- Ba1 Ge1 N1 Os1 Sc2 Th1 (space group P4/nmm): r²SCAN surface energy for the energetically favored orientation and termination 0.21 J/m², work function ϕ of the energetically favoured termination of the easiest-to-form crystal face 1.74 eV
- O3 Rb2 Zn2 (space group C2/m): G0W0@r2SCAN, before the exciton calculated QP gap Eg (G₀W₀, no e–h interaction) 3.66 eV
- LiLaNdSbO6 (space group P-1): r²SCAN heat of formation -2.84 eV/atom
- B2 Cd5 O10 Pb1 (space group Pnma): r²SCAN bulk modulus B0 132 GPa
- Al1 Ni5 P1 (space group P4/mmm): LDA magnetization M 0.00 μ_B/atom
- Al2 Ru4 Si1 (space group Pnma): r²SCAN bulk modulus B0 245 GPa
- As8 Co1 Pt3 (space group R-3): r²SCAN magnetization M 0.00 μ_B/atom
- Ge2 O6 Si1 (space group P4_2/mnm): r²SCAN volume 8.8 A^3/atom
- argutite (GeO2): r2SCAN+rVV10 calculated minimum vertical gap between the valence and conduction bands 2.57 eV; vs measured: band gap 4.68 eV (rutile)
- RhGeO4 (space group Cmmm): r²SCAN bulk modulus B0 252 GPa
- Gd2SiO5 (space group P21/c): r²SCAN (remark: the magnetic order is undecided) magnetization M 0.00 μ_B/atom
- C3 La2 N6 (space group C2/m): HSE06 calculated bandgap energy 3.83 eV
- Pd1 Se8 Si4 (space group P-4): r2SCAN+rVV10 magnetization M 0.00 μ_B/atom
- LiCuZnTe2 (space group Cm), (111) surface: r²SCAN (remark: may be polar) surface energy 0.23 J/m²
- Al2 Si1 Te1 (space group I-42d): HSE06+D3 magnetization M 0.00 μ_B/atom
- O48 Pb15 Te1 Zr16 (space group Cm): HSE06 heat of formation -2.51 eV/atom
- CaGeO3 perovskite (space group Pnma): r2SCANh heat of formation -2.48 eV/atom; vs measured: CaGeO3 (P-1): formation enthalpy -1280 kJ/mol, or -2.66 eV/atom (298 K, thermochemical tables)
- Co1 La1 Ni1 S1 Si5 Y2 Zn1 (space group Pmmn): r²SCAN calculated bandgap energy 0.00 eV
- Hf4 N8 Nb1 Sc2 Zr1 (space group P4/mmm): r²SCAN heat of formation -1.91 eV/atom
- OsIrSiP3 (space group Pm): r²SCAN volume 15.0 A^3/atom
- Ca2 O4 S2 (space group Pbcm): r²SCAN ρ 2.74 g/cm^3, formation energy with respect to competing phases 137 meV per atom, cohesive energy per atom 4.95 eV/atom
- B1 Se1 (space group C2/m): r2SCAN+rVV10 heat of formation -0.24 eV/atom
- Ca1 Mg1 Pb1 Te3 (space group P3m1), H interstitial defect (H_i): r2SCAN, against HSE06's band edges depth of the donor charge transition level from the CBM 0.97 eV, EA − EV 0.64 eV, deepest defect transition level, from the nearer of the VBM and CBM 0.64 eV, H⁺ interstitial formation energy at the top of the valence band (chemical potential from H2 gas) 1.34 eV
- As15 F80 N1 (space group P-6m2): rev-vdW-DF2 volume 15.0 A^3/atom